First-principles data

* corundum-type Ti2O3 [R-3c], +3% uniaxial strain along [1-100]: MS2 calculated band gap 0.0 eV [experiment: unstrained Ti2O3 (R-3c): band gap = 0.1 eV]
* C6H3I2NSe3 [P-1]: N12-SX calculated band gap 0.9 eV
* Y2SnC [P63/mmc], -1.2% uniaxial strain along [11-20]: HSE06 calculated band gap 0.0 eV
* Cd7Se3Te4 [R3m]: HSE06 calculated band gap 1.0 eV
* C6Hf5Mo [C2/m]: PBEsol+DMFT calculated band gap 0.0 eV
* ordered Sc0.25In0.25Al0.5N [P3m1], -3% uniaxial strain along [0001], other dimensions held: LDA calculated band gap 1.9 eV
* cubic antiperovskite Ca3GeO [Pm-3m], +2% biaxial strain in the (001) plane: HSE06 calculated band gap 0.4 eV [experiment: Ca3GeO (Imma): optical gap = 0.8 eV (from a Tauc plot for a direct gap, at room temperature, by diffuse reflectance, on a pressed powder)]
* MoO6Sr3 [C2/m]: CAM-B3LYP calculated band gap 6.8 eV
* Ga4HfTi2 [Immm], at 16 GPa: r2SCAN+SOC calculated band gap 0.0 eV
* AgLa3O6 [P2/m], on the lattice of La3CuO6: PBEsol0 calculated band gap 3.2 eV
* CoNiSi4 [Pmmn], -3% biaxial strain in the (100) plane: LAK calculated band gap 0.0 eV
* Al3Co4Si [P4/mmm], at 10 GPa: r2SCAN calculated band gap 0.0 eV